Calculated properties

Zn5S2Te3 [I-4m2] by LAK => volume per atom 25.9 Å3/atom
SnPt3S8 [#12] by HSE06+D3(BJ) => volume per atom 18.4 Å3/atom
ZnScIrPt [#216] by r²SCAN+rVV10 => volume per atom 15.1 Å3/atom
CeTeCl [#129] by HSE06 => volume per atom 27.6 Å3/atom
orthorhombic yttrium indium oxide, at 6 gigapascals by r²SCAN => volume per atom 12.5 Å3/atom [expt.: YInO3 (P63cm) at ambient pressure: volume 13.86 Å³/atom (diffraction)]
Ti4Fe [#87], at 6 gigapascals by EAM (force field) => volume per atom 15.4 Å3/atom
1T-niobium diselenide, uniaxially strained by +0.75% along [1-100] by r²SCAN+D3(BJ) => volume per atom 21.9 Å3/atom [expt.: unstrained NbSe2 (P-6m2): volume 22.24 Å³/atom (diffraction)]
NaNO2 (sodium nitrite) [#38] by HSE06 => volume per atom 13.4 Å3/atom [expt.: NaNO2 (Imm2): volume 13.83 Å³/atom (diffraction)]
ordered TlGaSe1.5Te0.5 [#160], +1.6% biaxial strain parallel to (0001) by HSE06+D3(BJ) => volume per atom 28.1 Å3/atom
ordered K0.5Rb0.5Au [#123] by PBE0 => volume per atom 34.5 Å3/atom
LaScCu2O2Te2 [#99] by optPBE-vdW => volume per atom 19.2 Å3/atom
hexagonal zirconium monoxide [#189] by BEEF-vdW => volume per atom 13.2 Å3/atom [expt.: ZrO (Fm-3m): volume 12.33 Å³/atom (diffraction)]
Ba2YZrO6 [C2/m] by HSE06 => volume per atom 15.8 Å3/atom
ordered MgSiP0.5Sb0.5As [#5], +3% biaxial strain parallel to (001) by vdW-DF3-opt1 => volume per atom 25.0 Å3/atom
KBa2O6I [Fm-3m] by HSE06 => volume per atom 16.1 Å3/atom
ordered Hg0.2Zn0.8Te [#44] by PET-OMAD-S (machine-learned potential) => volume per atom 29.2 Å3/atom
ordered Ba0.5Sr0.5CaSi0.75Ge0.25 [#107] by GGA-PBEsol => volume per atom 31.4 Å3/atom
Lu2Sc2InN5 [#160] by vdW-DF2 => volume per atom 13.3 Å3/atom
SrRuTeO6 [P312], at 10 GPa by optB88-vdW => volume per atom 13.1 Å3/atom
B3N2As [#21] by revTPSS => volume per atom 8.3 Å3/atom
L21 GdCu2In by PET-OMat-S (machine-learned potential) => volume per atom 18.5 Å3/atom [expt.: volume 18.31 Å³/atom (diffraction)]
TiSi3C4 [#160], at 16 gigapascals by GGA-PBEsol => volume per atom 10.2 Å3/atom
ordered ZnS0.5Se0.5 [#156] by GGA-PBEsol => volume per atom 20.7 Å3/atom
Ga2BP3 [#156], uniaxially strained by -1.2% along [0001] by PET-OMat-S (machine-learned potential) => volume per atom 17.5 Å3/atom
RhPdZnAl [P4mm], at 6 GPa by HISS => volume per atom 13.1 Å3/atom
Zn2PBr [#122], uniaxially strained by -1% along [001] by PET-OMat-S (machine-learned potential) => volume per atom 24.3 Å3/atom
ordered In0.5Al0.5N [#25] by GGA-PBEsol => volume per atom 12.8 Å3/atom
Sc3Co6CdIn2 [#12] by PET-OMat-S (machine-learned potential) => volume per atom 14.9 Å3/atom
Li2CdSnS4 [#121], +1.5% biaxial strain parallel to (001) by MACE-MPA-0+D3(BJ) (machine-learned potential) => volume per atom 22.2 Å3/atom [expt.: unstrained Li2CdSnS4 (Pmn21): volume 22.48 Å³/atom (296 K, diffraction)]
In4AlSb5 [I-4m2] by vdW-DF2 => volume per atom 38.4 Å3/atom
Y2PS [C2/m] by optB88-vdW => volume per atom 22.1 Å3/atom
Pb3HgSeTe3 [#38] by r²SCAN => volume per atom 33.7 Å3/atom